{"formula": "YRu₂P₂", "sg": "#139", "case": "(100) facet, 6.0 Å film", "xc": "MACE-MPA-0 (machine-learned potential)", "E_surf [J m-2]": 1.67}
{"formula": "Al₂AsSb", "sg": "#160", "xc": "PET-OMAD-S (machine-learned potential)", "formation enthalpy [eV/atom]": -0.24}
{"formula": "V₆BiSb₃", "sg": "#160", "xc": "r²SCAN", "theoretical density [g/cm^3]": 8.106, "average distance from each atom to its closest neighbor [Å]": 2.669, "a-axis lattice constant [Å]": 5.550, "c [Å]": 20.27, "mean bond length at the Sb site for 6-fold coordination [Å]": 2.769, "mean bond length at the Bi site for 6-fold coordination [Å]": 2.782}
{"formula": "Al₃As₂Sb", "sg": "#119", "case": "sulfur atom occupying an antimony lattice site, 1 in 5", "xc": "GGA-PBE", "calculated widest gap in the density of states around E_F [eV]": 1.195, "calculated HOMO-LUMO gap [eV]": 0.000}
{"formula": "zinc blende CdSe", "measured": "a = 6.05 Å (β (cubic)), density 5.74 g/cm³ (zincblende, 300 K)", "xc": "r²SCAN", "a-axis lattice constant [Å]": 6.138, "theoretical density [g/cm^3]": 5.496, "average distance from each atom to its closest neighbor [Å]": 2.658, "minimum distance between any two atoms [Å]": 2.658}
{"formula": "BN", "sg": "#187", "case": "neutral nitrogen interstitial, 36-atom cell", "measured": "undoped BN (P-6m2): optical gap 6.04 eV (deep-UV cryogenic micro-photoluminescence of the exciton)", "xc": "r²SCANh", "calculated widest gap in the density of states around E_F [eV]": 4.824, "calculated HOMO-LUMO gap [eV]": 0.000, "net magnetic moment of the simulation cell (spin only) [μB]": 1, "largest single-site spin moment (m_max) [μB]": 0.156}
{"formula": "AlGa₃P₂As₂", "sg": "#160", "xc": "GGA-PBE", "remark": "doubtful: the cell and its end members may not have kept one structure", "ΔH_mix relative to Al₂PAs (R3m) and Ga₂PAs (R3m) [meV/atom]": 5.164}
{"formula": "hexagonal MoSi₂", "xc": "HSE", "calculated smallest direct gap [eV]": 1.141}
{"formula": "InBi", "sg": "#129", "case": "(100) facet, 9.8 Å film", "xc": "GGA-PBE", "remark": "doubtful", "density of states within about 0.2 eV of the Fermi energy [states/eV per atom]": 0.394}
{"formula": "CaF2-type NiSi₂", "xc": "revPBE", "density of states within about 0.2 eV of the Fermi energy [states/eV per atom]": 0.302, "Fermi velocity averaged over the Fermi surface [10⁵ m/s]": 6.927}
{"formula": "TaNbN", "sg": "P31m", "xc": "SCAN", "density of states within about 0.4 eV of the Fermi energy [states/eV per atom]": 0.379}
{"formula": "Be12Ti", "sg": "I4/mmm", "case": "neutral Be vacancy (14-fold site), 52-atom cell, Be-rich", "xc": "GGA-PBE", "formation enthalpy [eV]": 1.55}